With WC, we obtain for Pb3Si2C3 (Fmm2) (remark: doubtful: it includes the strain energy of another functional's geometry) a formation energy of 0.79 eV atom⁻¹. Calculations on Rb6Au2IBr3 (C2) with PET-MAD-S 1.6+D3(BJ) (machine-learned potential) yield a minimum optical phonon frequency ω_min at the Γ point (imaginary modes negative) of 31.72 cm⁻¹. With HSE06, we obtain for indium germanate (In2Ge2O7) (C2/m) (lattice fixed to that of Y2Ge2O7) a computed E_gap of 3.08 eV. As measured, unstrained In2Ge2O7 (C2/m) has a band gap of 4.43 eV. Calculations on NaScS2 (sodium scandium sulfide) (P-3m1) with PBEsol yield a hole eff. mass (directional harmonic avg.) of 0.464 m_0, a modulus of rigidity (Hill average) of 33.67 GPa, a Young's modulus E in the Hill approximation of 83.84 GPa, an elastic stiffness constant C11 of 117.0 GPa and an elastic stiffness constant C12 of 37.22 GPa. Calculations on PbCd2Hg2Se5 (lead cadmium mercury selenide) (I-4m2) with r²SCAN+SOC yield a cell volume per atom of 31.0 Å³ per atom. With PBEsol+D3, we obtain for Cs3KAu4 (Pm-3m) an electron band mass of 0.25 m_0. With TASK, we obtain for Ca3PBr3 (Pm-3m) a computed direct gap Eg,dir of 2.844 eV. With LDA, we obtain for LiTiPdGa intermetallic (F-43m) a minimum optical phonon frequency ω_min at the Γ point (imaginary modes negative) of 191.1 cm⁻¹. With PBEsol, we obtain for Mo3Al5 (Fmm2) (remark: doubtful: it relaxed to a cell whose proportions differ from the given one's by over 8%) a cell volume per atom of 15.2 Å³ per atom. With SCAN, we obtain for silicon carbide (SiC) (P42/mnm) (+0.8% biaxial strain parallel to (001)) a computed E_gap of 2.40 eV. Measurements on unstrained SiC (6H) find a band gap of 3.03 eV (indirect; same value listed for 0 K and room temperature). Calculations on RbCsTe (rubidium cesium telluride) (P4/nmm) with PBEsol yield a hole eff. mass (directional harmonic avg.) of 1.420 m_0, a modulus of rigidity (Hill average) of 4.94 GPa, a Young's modulus E in the Hill approximation of 12.82 GPa, an elastic stiffness constant C11 of 16.46 GPa and an elastic stiffness constant C12 of 4.44 GPa. With r²SCAN+D3(BJ)-ATM, we obtain for α-Ga2O3 (R-3c) (-2.4% biaxial strain in the (10-10) plane) a computed direct gap Eg,dir of 3.988 eV. Experiment gives unstrained Ga2O3 (corundum, R-3c) a smallest direct gap of 5.32 eV. Calculations on Ga4P2AsSb (I-4) with PBEsol yield an electron band mass of 0.06 m_0. With PBEsol, we obtain for RbScC2S6 (R-3) (remark: doubtful) a direction-averaged optical dielectric constant of 5.485 and a n_avg (long-wavelength limit, mean over directions) of 2.342. Calculations on Fe2CoGe (iron cobalt germanide) (P4/mmm) (-1% biaxial strain parallel to (100)) with BEEF-vdW yield a cell volume per atom of 11.9 Å³ per atom. Calculations on W3Mo (Cmmm) with PBEsol+SOC yield a density of states N(E) averaged over approximately EF ± 0.2 eV of 0.486 states/eV per atom. Calculations on NaCd2GaSe4 (sodium cadmium gallium selenide) (I-4) with PBEsol (remark: doubtful) yield a static εr of 10.0. Calculations on copper(I) dicyanamide (CuC2N3) (Cmcm) (+2% equibiaxial strain in (001), other strain components zero) with r²SCAN+D3(BJ) (remark: without LO-TO splitting) yield a maximum zone-center phonon frequency (no LO-TO splitting) of 2401 cm⁻¹. Experimentally, unstrained CuC2N3 (Cmcm) has a highest zone-centre phonon of 2294 cm⁻¹ (powder, Raman and infrared spectroscopy). Calculations on LiFeHf2O6 (lithium iron hafnium oxide) (R3) with r²SCAN+rVV10 yield a magnetic moment per atom of 0.50 μB per atom. With optB88-vdW, we obtain for Mo5Ru3 intermetallic (Cmmm) (lattice fixed to that of Ta5Ru3) a density of states N(E) averaged over approximately EF ± 0.2 eV of 1.062 states/eV per atom. With HSE06+D3, we obtain for C2H6Zn (P21/c) (at 0.5 GPa) a cell volume per atom of 9.4 Å³ per atom. Calculations on BNbO4 (I-4) with HSEsol yield a compression modulus of 145 GPa. Calculations on ZnPbAsSb (Cc) with SG4 yield a formation energy of 0.11 eV atom⁻¹. With HSE06, we obtain for Hf3ZrCN3 (Pmmm) a computed E_gap of 0.00 eV. With rVV10, we obtain for CuZnI3Br (P1) a cell volume per atom of 33.1 Å³ per atom. Calculations on InGeGaTe3 (I4mm) (+2% biaxial strain in the (100) plane) with r²SCAN+SOC (remark: doubtful: the average over energy may be far from the value at the Fermi level itself, and can even change the other way) yield a density of states N(E) averaged over approximately EF ± 0.2 eV of 0.340 states/eV per atom. With r2SCAN, we obtain for Cd5S4Se (R3m) (P = 6 GPa) (remark: without LO-TO splitting) a maximum zone-center phonon frequency (no LO-TO splitting) of 329 cm⁻¹. With PET-OMat-S (machine-learned potential), we obtain for V3Ag2 intermetallic (Fmmm) a cell volume per atom of 15.3 Å³ per atom. Calculations on Ba3Sb2O8 (R-3m) (+2.4% equibiaxial strain in (0001), other strain components zero) with AK13 yield a computed direct gap Eg,dir of 4.173 eV. Calculations on CaLaPt2As2 (calcium lanthanum platinum arsenide) (P-3m1) with SevenNet-0 (machine-learned potential) yield a modulus of rigidity (Hill average) of 20.38 GPa, a Young's modulus E in the Hill approximation of 56.01 GPa, an elastic stiffness constant C11 of 143.2 GPa, an elastic stiffness constant C12 of 105.7 GPa, an elastic stiffness constant C13 of 49.51 GPa and an elastic stiffness constant C33 of 66.58 GPa. With HSE06, we obtain for Tl3BiS4 (thallium bismuth sulfide) (I4/mmm) a computed E_gap of 0.00 eV. With SCAN+rVV10, we obtain for Ca2HgO3 (R-3m) a cell volume per atom of 15.8 Å³ per atom.